First-principles data

[PBE+D3(BJ)] AlAuO2 (I4mm), 8 GPa: V/N = 13.5 Å³ per atom
[PBEsol] In4AuPt (R-3m), (0001) plane strained biaxially by +0.75%: calculated electronic band gap = 0.00 eV
[PET-OMat-S (machine-learned potential)] SiGe (R-3m), +2% [11-20] uniaxial strain: wavenumber of the lowest-lying optical phonon at the Brillouin zone centre (negative if imaginary) = 76.33 cm⁻¹
[LAK] AlBNAs (Pmm2), on the lattice of AlBNP: density of states within about 0.2 eV of the Fermi energy = 0.158 states/eV per atom, Fermi velocity averaged over the Fermi surface = 9.102 10⁵ m/s
[PBEsol] GeSe, freestanding sheet: conduction band minimum below the vacuum level = 3.44 eV
[SevenNet-0 (machine-learned potential)] Cd2SeTe (R-3m): formation enthalpy = -0.39 eV atom⁻¹
[LDA] Ni2MnFe2 (R-3m) (remark: doubtful): calculated electronic band gap = 0.00 eV
[PBEsol+D4] ZnMgO2 (P3m1), 10 GPa: one-third of the trace of the high-frequency dielectric tensor = 3.793, mean long-wavelength refractive index = 1.948
[PET-MAD-S 1.6 (machine-learned potential)] rhombohedral Sb (R-3m), +1% [11-20] uniaxial strain: V/N = 31.8 Å³ per atom [measured: unstrained Sb (R-3m): volume 29.96 Å³/atom (4 K, diffraction)]
[MACE-MPA-0+D3(BJ) (machine-learned potential)] Hf2SnSiO8 (I-4m2): G_VRH = 57.80 GPa, VRH-averaged elastic modulus E = 158.6 GPa, C11 = 323.8 GPa, C12 = 117.0 GPa, C13 = 141.4 GPa, C33 = 429.8 GPa
[WC] rhombohedral TiBaO3 (remark: doubtful: it includes the strain energy of another functional's geometry): total energy with respect to the Amm2 structure = -0.61 meV/atom
[PBEsol] K8Te3Se (Pm-3m): electron effective mass m* = 0.30 m_e
[PBEsol] Ga2LiNaSe4 (C222_1) (remark: without LO-TO splitting): highest Γ-point phonon frequency = 302 cm⁻¹
[PET-MAD-S 1.6 (machine-learned potential)] Zn3Ag3Au2 (P4mm): compression modulus = 94 GPa
[GLLB-SC] Cd6SeSTe4 (P3), +1.2% [1-100] uniaxial strain: calculated electronic band gap = 1.00 eV
[PBE] Zr2PbSrO6 (Pmm2), at the lattice parameters of BaPbZr2O6: ⟨d_NN⟩ = 2.175 Å, mean distance d_avg of the 12 nearest atoms from the Sr site = 2.967 Å
[GFN1-xTB (tight binding)] GeSi2N4 (Cc), -0.8% [100] uniaxial strain: V/N = 10.8 Å³ per atom
[PET-MAD-S 1.6 (machine-learned potential)] Al6Cu2Ru (Fmmm): V/N = 16.2 Å³ per atom
[PBEsol] L10 NiCu, +3% [100] uniaxial strain: V/N = 10.9 Å³ per atom
[r²SCAN] Sb2O5 (P2_1/c), (100) plane strained biaxially by +1.6%: lattice constant a = 9.695 Å, cell parameter along the b axis = 4.925 Å, c-axis lattice parameter = 7.323 Å, mass per unit volume = 6.576 g cm⁻³, ⟨d_NN⟩ = 1.952 Å, minimum first-shell distance around O = 1.888 Å [measured: unstrained Sb2O5 (C2/c): density 6.7 g/cm³]
[LAK] CaSrAsI (Pmm2), (001) plane strained biaxially by +1%: V/N = 45.5 Å³ per atom
[r²SCAN] SnGe3 (P3m1), +1.5% biaxial strain in the (11-20) plane: lattice strain Δd/d_0 of the (11-20) planes = -0.688 %
[PBE] In5Ni2Zr2Hf2 (P2/m): V/N = 20.4 Å³ per atom
[MACE-MPA-0 (machine-learned potential)] InGaNAs (R3m), -3% biaxial strain in the (0001) plane: energy difference ΔE with respect to the unstrained lattice = 17.30 meV/atom, average in-plane stress (tensile positive) = -4.758 GPa
[r²SCAN] Ga3Pd2La (P6/mmm), (10-10) plane strained biaxially by -1.2%: V/N = 18.1 Å³ per atom [measured: unstrained Ga3Pd2La (P6/mmm): volume 18.29 Å³/atom (diffraction)]
[PBE+U] Co3CrBi4O12 (R3): net spin moment = 0.15 μB/atom
[PBEsol] RhCo2Ag (P3m1): density of states within about 0.2 eV of the Fermi energy = 0.784 states/eV per atom, Fermi velocity averaged over the Fermi surface = 3.755 10⁵ m/s, spin polarisation in the vicinity of the Fermi level = -24.08 %, largest on-site spin moment = 1.815 μB
[PBE] CdAuAlSe4 (R3m): density of states within about 0.2 eV of the Fermi energy = 0.391 states/eV per atom
[PBE+D3(BJ)] MgCdCl4 (C2/m): calculated electronic band gap = 3.92 eV
[PBEsol] MnKS2 (C2/c), -0.8% [100] uniaxial strain: largest on-site spin moment = 1.681 μB
[PBEsol] Au2Hf (I4/mmm), 2 GPa: wavenumber of the lowest-lying optical phonon at the Brillouin zone centre (negative if imaginary) = 102.4 cm⁻¹
[HSE06@PBE] PtCdH6 (R-3m): calculated electronic band gap = 3.69 eV